HSE gives Pt5Cu7 (Cmmm) (on the lattice of Ni5Cu7) a computed band gap of 0.00 eV. MS-PBEl predicts that Ta2W9Mo (P-3m1) (+1.6% biaxial strain in the (11-20) plane) has a computed band gap of 0.00 eV. In the lab, CaSiO3 (P-1) at ambient pressure shows a volume of 13.36 Å³/atom (diffraction). N12 gives cubic calcium metasilicate perovskite (Pm-3m) (at 3 GPa) a volume of 8.8 Å³/atom. GGA-PBEsol predicts that VTi2Si2C5 (P3m1) has an elastic Debye temperature of 604.5 K and a spin polarisation near the Fermi level of 7.79 %. In experiments on SnO2 (tetragonal, P42/mnm), the density is 6.9 g/cm³. r²SCAN predicts that fluorite-type tin dioxide (Fm-3m) has a density of 7.648 g/cm³, a mean distance to the nearest neighbour of 2.199 Å, a lattice constant a of 5.077 Å and a mean distance from the Sn site to its 8 nearest neighbours of 2.199 Å. mBEEF gives MnCo5 (Cmmm) (remark: doubtful: it includes the strain energy of another functional's geometry) a formation energy of -0.04 eV/atom. WC gives NiO (nickel oxide) (Fm-3m) (+0.8% biaxial strain in the (001) plane) (remark: not the ground state) a net magnetic moment of 0.81 μB/atom. GGA-PBEsol predicts that La3Al15Zr5O37 (Cc) (on the lattice of La3Al15Ti5O37) (remark: doubtful: the cell isn't fully relaxed; without LO-TO splitting) has a highest zone-center phonon frequency of 969 cm-1. r²SCAN+D3(BJ) gives C12H8AgN5Te3 (C2) a hole mass (harmonic mean over directions) of 0.673 m_e. PBEsol+DMFT predicts that ZrNi2Al5 (I4/mmm) has a largest lasting moment of a d shell in the paramagnet of 0.028 μB, a largest instantaneous moment of a d shell of 0.924 μB and a mass enhancement of the quasiparticles of 1.074. r²SCAN gives PbSn2MgS4 (P2/m) a density of 5.265 g/cm³, a mean distance to the nearest neighbour of 2.799 Å, a lattice constant a of 6.990 Å, a lattice constant b of 4.041 Å, a lattice constant c of 7.060 Å and a β of the conventional cell of 109.2 °. SevenNet-l3i5 (machine-learned potential) gives Sn7S2SeTe4 (R3m) a lowest optical phonon at the zone centre (negative if imaginary) of 18.92 cm⁻¹. HSE gives Sc2AlGaN4 (Pm) (at 5 GPa) a computed smallest direct gap of 2.826 eV. r²SCAN gives La2Y3LuO9 (P3m1) a volume of 14.4 Å³/atom. r²SCAN+SOC gives Cr8InGa (P4/m) (+4.5% shear strain between [110] and [001]) a net magnetic moment of 0.00 μB/atom. HISS predicts that Ag7Cu (C2/m) has a density of states within about 0.2 eV of the Fermi level of 0.208 states/eV per atom. GGA-PBEsol predicts that K2In (P6/mmm) has a density of states within about 0.2 eV of the Fermi level of 0.683 states/eV per atom, a mean Fermi velocity of 3.583 10⁵ m/s, a shear modulus (Hill average) of 4.28 GPa, a Young's modulus (Hill average) of 11.22 GPa, an elastic constant C11 of 20.16 GPa and an elastic constant C12 of 10.57 GPa. HSE predicts that CSe2 (carbon diselenide) (P4_2/mnm) has a computed smallest direct gap of 3.185 eV and a hole mass (harmonic mean over directions) of 1.489 m_e. GGA-PBEsol gives Pd5NiSi6 (C2/m) a mean distance from the Pd site to its first shell of neighbours of 2.751 Å. rVV10 predicts that C6H17SbN2O5 (P-1) has a formation energy of -0.46 eV/atom. Experimentally, InAs (F-43m) has a formation enthalpy of -58.6 kJ/mol, or -0.304 eV/atom (298 K). GGA-PBEsol gives InAs (indium arsenide) (Cmcm) a formation energy of -0.06 eV/atom. GGA-PBEsol gives ZnSiO3 (zinc metasilicate) (R32) (-1.5% biaxial strain in the (0001) plane) a mean electron effective mass of 0.33 m_e. r²SCAN predicts that CuGaOSe (P3m1) (at 10 GPa) has a change in volume of -9.841 %. GGA-PBEsol gives Fe6CoNi (P-6m2) a density of states within about 0.2 eV of the Fermi level of 1.337 states/eV per atom and a largest spin moment on one atom of 0.821 μB.